Simulation summary

[DFT (PBE)] VAlBi (P3_112): V/N = 18.8 Å³ per atom
[DFT (PBE)] inverse spinel Mg2SnO4 (Imma), Al_Sn center, on 1 of 4 sublattice sites: substitutional energy = -1.20 eV
[DFT (r2SCAN)] InGa2AlO6 (R3), neutral Va_In center, 40-atom cell, μi = μi(pure element) (remark: doubtful: it includes the strain energy of another functional's geometry): formation energy = 8.70 eV
[rev-vdW-DF2] ZrTiNO (R3m), neutral Ti_Zr center, 28-atom supercell: mean density of states in a window of roughly ±0.4 eV centred on EF = 0.425 states/eV per atom
[DFT (PBEsol)] half-Heusler LiMgP (F-43m): ε(0) = 11.5
[DFT (PBE)] rock-salt NbC: V/N = 11.2 Å³ per atom [experiment: volume = 11.16 Å³/atom (diffraction)]
[DFT (PBE)] Zn2SSe (P-4m2), neutral Va_Zn center, 32-atom supercell: avg. 1NN radial relaxation around the defect (+ outward, − inward) = -0.073 Å, max. displacement of host atoms = 0.155 Å
[DFT (PBE)] GeHf2O6 (C222), N_O center (next to 2 Hf), doped with 16.7% nitrogen: total spin moment ms of the cell = 1 μB